Computed values

Task: estimate the PBE0 result for tetragonal LiCuS [#111].
Answer: computed band-gap energy 2.8 eV
As measured, LiCuS (phase not stated) has an optical gap of 2.5 eV (assuming forbidden direct transition, sputtered film, optical transmission and reflection).

Q: What does r²SCAN give for cubic Mn2Os2O7 [#227]?
A: The net spin moment is 1.1 μB/atom.

Q: What does PET-OMat-S (machine-learned potential) give for CoRu2Si6 [P-3m1]?
A: The formation energy is -0.3 eV per atom.

Q: What does GGA-PBE give for orthorhombic perovskite barium metatitanate (-1.2% biaxial strain in the (100) plane) (remark: without LO-TO splitting)?
A: The highest-frequency Γ mode without LO–TO splitting is 536 cm⁻¹.
In the lab, unstrained BaTiO3 (Amm2) shows a highest zone-centre phonon of 532 cm⁻¹ (Raman scattering).